As measured, Li2Mn(SO4)2 (P21/c) has a volume of 12.13 Å³/atom (298 K, diffraction).
Task: estimate the r2SCAN+U result for Li2Mn(SO4)2 [P21/c].
Answer: volume 12.1 Å³/atom

Measurements on TcH3C2O2Cl2 (P-1) find a volume of 13.77 Å³/atom (100 K, diffraction).
Q: What does r2SCAN+rVV10 give for TcH3C2O2Cl2 [P-1, no. 2]?
A: The volume is 13.4 Å³/atom.

Q: What does r2SCAN give for ordered CuInSe1.5S0.5 [C2, no. 5]?
A: The volume is 23.7 Å³/atom.

Task: estimate the r2SCAN result for CuLaSeS [P21/c, no. 14].
Answer: volume 21.8 Å³/atom

Q: What does r2SCAN+U give for RuFeO4 [P21/c, no. 14]?
A: The volume is 10.5 Å³/atom.

Q: What does r2SCAN give for chromium carbodiimide [R-3c, no. 167]?
A: The volume is 11.1 Å³/atom.

Q: What does r2SCAN give for Ta2La2BaN6 [I4/mmm, no. 139]?
A: The volume is 16.1 Å³/atom.

Q: What does r2SCAN give for AlScSr2O5 [Ima2, no. 46]?
A: The volume is 13.7 Å³/atom.

Experiment gives GdCsS2 (R-3m) a volume of 29.41 Å³/atom (293 K, diffraction).
Q: What does r2SCAN+rVV10 give for GdCsS2 [R-3m, no. 166]?
A: The volume is 29.3 Å³/atom.

Task: estimate the r2SCAN+U result for NiCuP2O7 [C2, no. 5].
Answer: volume 10.6 Å³/atom

Q: What does r2SCAN give for dissakisite-(La) (CaLaMgAl2Si3O13H)?
A: The volume is 10.6 Å³/atom.

Task: estimate the r2SCAN+rVV10 result for Ga5AgTe8 [C2, no. 5].
Answer: volume 30.7 Å³/atom